Calculations on hexagonal FeY (No. 194) with r2SCAN+rVV10 yield an unscreened free-electron (Drude) plasma energy of 2.06 eV, a minimum principal-axis bare plasma energy ħω_p,min of 1.12 eV, a position of the lowest plasmon resonance of 12.42 eV, a total solar absorptance of an opaque surface of 47 %, a daylight transmittance of a 10 nm film of 26 % and a hyperbolic window width of 0.00 eV.
With r2SCAN+rVV10, we obtain for beta-TeO2 (Pbca) an electron m* (∥ b) of 0.71 m_e, an electron effective mass along [100] of 0.85 m_e and a m_e*[001] of 1.2 m_e.
With r2SCAN+rVV10 shifted to the HSE06 gap, we obtain for SrAgSb (P63/mmc) a long-wavelength index of refraction of 3.49, a high-frequency relative permittivity of 12.2, an optical constant n at 589 nm of 4.45, a double refraction at long wavelengths of 0.534, a birefringence at 589 nm of 0.230 and a direct optical absorption onset E_onset at 1 μm⁻¹ of 1.02 eV.
Calculations on CuPd2S4 (Fd-3m) with r2SCAN yield a B_0 of 104 GPa.
With r2SCAN+rVV10, we obtain for β-Nb3Br8 a calculated E_g of 0.58 eV. In the lab, it shows an optical gap of 0.37 eV (layer-dimerized low-temperature phase, single crystal, FTIR transmission spectroscopy).
Calculations on Na4Y3AsS8 (R-3m) with r2SCAN yield an energy offset between the first and second valence bands of 0.44 eV.
Calculations on tetragonal CdAg2GeS4 (No. 121) with r2SCAN yield a linear pressure coefficient of E_g of 34.5 meV/GPa, a calculated hydrostatic deformation potential of the gap (dE_g/dlnV) of -2.13 eV, a calculated derivative of the smallest direct gap with respect to ln V of -2.13 eV and a bulk modulus of elasticity of 61.6 GPa.
With r2SCAN, we obtain for monoclinic ZrK2Ge2O6 (No. 12) an average partial charge on potassium by Bader partitioning of 0.86 e, an average partial charge on zirconium by Bader partitioning of 2.74 e, an average partial charge on germanium by Bader partitioning of 1.82 e and an average partial charge on oxygen by Bader partitioning of -1.35 e.
With HSE06, we obtain for monoclinic YHoNBr3 (No. 12) (remark: 4f levels left out) a calculated E_g of 2.84 eV.
Calculations on hexagonal Ga2In (No. 194) with r2SCAN (remark: elastically unstable) yield a stiffness matrix element C11 of 48.8 GPa, a stiffness matrix element C12 of 48.8 GPa, a stiffness matrix element C13 of 46.1 GPa, a stiffness matrix element C33 of 67.2 GPa and a stiffness matrix element C44 of -0.6 GPa.
Calculations on Sr3Au3In8 (Immm) with r2SCAN yield an absorptive part of the interband relative permittivity at 3 eV of 11 and an absorptive part of the interband relative permittivity at 5 eV of 4.0.
With r2SCAN+rVV10, we obtain for K2TaCl6 (I4/mmm) a net magnetic moment μ of 0.00 μB per atom.